{"compound": "Ti4Mn", "space_group": "I4/m", "method": "BEEF-vdW", "density of states within about 0.2 eV of the Fermi level [states/eV per atom]": 1.223}
{"compound": "Ag5Li3", "space_group": "P4/mmm", "system": "+1% biaxial strain in the (110) plane", "method": "v2-sregTM", "density of states within about 0.2 eV of the Fermi level [states/eV per atom]": 0.343}
{"compound": "CoIn6", "space_group": "P4/mmm", "system": "+2% uniaxial strain along [100]", "method": "HSE06", "density of states within about 0.2 eV of the Fermi level [states/eV per atom]": 0.478, "energy relative to the unstrained cell [meV/atom]": 2.064, "uniaxial stress, positive in tension [GPa]": 1.268}
{"compound": "molybdenum mononitride (MoN)", "space_group": "P6_3/mmc", "system": "+2.4% uniaxial strain along [1-100], other dimensions held", "method": "r2SCAN+SOC", "density of states within about 0.2 eV of the Fermi level [states/eV per atom]": 0.374, "energy relative to the unstrained cell [meV/atom]": 10.80, "uniaxial stress, positive in tension [GPa]": 14.15}
{"compound": "NbIrCo2", "space_group": "Amm2", "system": "-2% uniaxial strain along [010]", "method": "mBEEF", "density of states within about 0.2 eV of the Fermi level [states/eV per atom]": 0.713}
{"compound": "As4Te3", "space_group": "R-3m", "method": "HSE06", "density of states within about 0.2 eV of the Fermi level [states/eV per atom]": 0.081}
{"compound": "Ti3WC2N2", "space_group": "R-3m", "method": "PBEsol", "density of states within about 0.2 eV of the Fermi level [states/eV per atom]": 0.397}
{"compound": "HfNi2Ru4Zn", "space_group": "Amm2", "method": "PBEsol", "density of states within about 0.2 eV of the Fermi level [states/eV per atom]": 0.921}
{"compound": "W2Mo", "space_group": "Cmcm", "system": "+2.4% biaxial strain in the (001) plane", "method": "r²SCAN", "density of states within about 0.2 eV of the Fermi level [states/eV per atom]": 0.444, "mean in-plane stress, positive in tension [GPa]": 11.14}
{"compound": "WIn2OF5", "space_group": "I4mm", "system": "at 3 GPa", "method": "r²SCAN", "density of states within about 0.2 eV of the Fermi level [states/eV per atom]": 0.601}
{"compound": "Sc2InTe", "space_group": "R-3m", "method": "r²SCAN", "density of states within about 0.2 eV of the Fermi level [states/eV per atom]": 0.458, "mean Fermi velocity [10⁵ m/s]": 4.465, "shear modulus (Hill average) [GPa]": 29.49, "Young's modulus (Hill average) [GPa]": 76.59, "elastic constant C11 [GPa]": 95.39, "elastic constant C12 [GPa]": 34.08}
{"compound": "ScCu2Al3", "space_group": "P6/mmm", "system": "on the lattice of YCu2Al3", "method": "r²SCAN", "density of states within about 0.2 eV of the Fermi level [states/eV per atom]": 0.281}
{"compound": "Ga3Al2N4P", "space_group": "R3m", "system": "at 9 GPa", "method": "LAK", "density of states within about 0.2 eV of the Fermi level [states/eV per atom]": 0.062}
{"compound": "Cr2Ru", "space_group": "P-3m1", "method": "rVV10", "remark": "doubtful", "density of states within about 0.2 eV of the Fermi level [states/eV per atom]": 1.178, "spin polarisation near the Fermi level [%]": 55.95, "largest spin moment on one atom [μB]": 1.554}
{"compound": "barium manganese arsenide (BaMn2As2)", "space_group": "I4/mmm", "system": "+1% biaxial strain in the (100) plane", "method": "PBEsol", "density of states within about 0.2 eV of the Fermi level [states/eV per atom]": 0.198, "largest spin moment on one atom [μB]": 3.239, "energy relative to the unstrained cell [meV/atom]": 1.364, "mean in-plane stress, positive in tension [GPa]": 1.102, "measured": "unstrained BaMn2As2 (tetragonal ThCr2Si2-type, I4/mmm): ordered moment = 3.88 μB (for Mn, 10 K, neutron powder diffraction)"}
{"compound": "MnPd2In", "space_group": "Fm-3m", "method": "r²SCAN", "density of states within about 0.2 eV of the Fermi level [states/eV per atom]": 0.407, "mean Fermi velocity [10⁵ m/s]": 8.612, "spin polarisation near the Fermi level [%]": -17.06, "largest spin moment on one atom [μB]": 4.304, "orbital moment of the most magnetic element [μB]": 0.007, "measured": "ordered moment = 4.3 μB (for Mn, by neutron diffraction)"}